Calculations on Ag2 Ni1 Sn1 (Pm) ((001) plane strained biaxially by +0.75%) with PW91 yield a volume of 17.6 Å³/atom.
With Buckingham (force field), we obtain for TiO2 (titanium dioxide) (P6422) ((0001) plane strained biaxially by -2%) a volume of 21.2 Å³/atom. Measurements on unstrained TiO2 (P42/mnm) find a volume of 10.41 Å³/atom (diffraction).
Calculations on As1 In10 P8 Sb1 (Pm) with PET-MAD-S 1.6+D3(BJ) (machine-learned potential) yield a volume of 26.4 Å³/atom.
Calculations on Ge3 Pb1 Si2 (Cm) with MACE-MPA-0 (machine-learned potential) yield a volume of 24.6 Å³/atom.
Calculations on Al1 As4 Ga3 N8 (P3m1) with PET-OMat-S (machine-learned potential) yield a volume of 14.9 Å³/atom.
Calculations on C15 MgZn2 (Fd-3m) with GGA-PBEsol yield a volume of 15.9 Å³/atom. When MgZn2 (P63/mmc) is measured, the volume is 16.23 Å³/atom (diffraction).
Calculations on half-Heusler yttrium platinum antimonide with SevenNet-l3i5 (machine-learned potential) yield a volume of 24.2 Å³/atom. In experiments on it, the volume is 23.05 Å³/atom (diffraction).
With LDA, we obtain for InAl2Sb3 (P3m1) (at 4.5 GPa) a volume of 28.0 Å³/atom.
With GGA-PBEsol, we obtain for AgCuAu2Sn2 (Cmcm) (-1.2% biaxial strain in the (001) plane) a volume of 18.6 Å³/atom.
With GGA-PBE, we obtain for RuNiAl2 (P21) a volume of 13.4 Å³/atom.
Calculations on Hf1 N3 Zr2 (P2/m) ((001) plane strained biaxially by +0.75%) with GGA-PBE yield a volume of 12.1 Å³/atom.
With GGA-PBEsol, we obtain for Gd2 O8 Si1 W1 (I-4) (2 GPa) a volume of 11.7 Å³/atom.
Calculations on Ta1 W1 (Pm-3m) with GGA-PBEsol yield a volume of 16.5 Å³/atom.
Calculations on Ge1 Si1 Sn2 (R3m) with PET-OMat-S (machine-learned potential) yield a volume of 29.0 Å³/atom.
Calculations on B20 iron monosilicide with GGA-PBEsol yield a volume of 10.7 Å³/atom.
Calculations on C2 Ti1 Zr1 (R-3m) with r2SCAN+SOC yield a volume of 11.6 Å³/atom.
Calculations on B6N5P (Cm) (-1% biaxial strain in the (010) plane) with GGA-PBEsol yield a volume of 6.7 Å³/atom.
Calculations on Mo1 O6 Re1 (P4mm) with GGA-PBEsol yield a volume of 13.5 Å³/atom.
With PET-OMat-S (machine-learned potential), we obtain for Al6 Co1 Ni1 Ru1 (P-3m1) ((0001) plane strained biaxially by +1%) a volume of 15.9 Å³/atom.
With MACE-MPA-0 (machine-learned potential), we obtain for V1 Zn3 (Pm-3m) a volume of 14.0 Å³/atom. In the lab, it shows a volume of 14.24 Å³/atom (diffraction).
With GGA-PBEsol, we obtain for Al2 In4 P5 Sb1 (Pm) (-4.5% strain applied along the [001] axis) a volume of 24.3 Å³/atom.
With r²SCAN, we obtain for Cu (copper) a volume of 11.5 Å³/atom. Experimentally, it has a volume of 11.81 Å³/atom (diffraction).
Calculations on Ni1 Pt1 Si2 (Pmn21) (-1% strain applied along the [100] axis) with PET-OMAD-S (machine-learned potential) yield a volume of 13.4 Å³/atom.
With GGA-PBEsol, we obtain for C3 Ge1 Si3 Sn1 (P3m1) (3 GPa) a volume of 13.7 Å³/atom.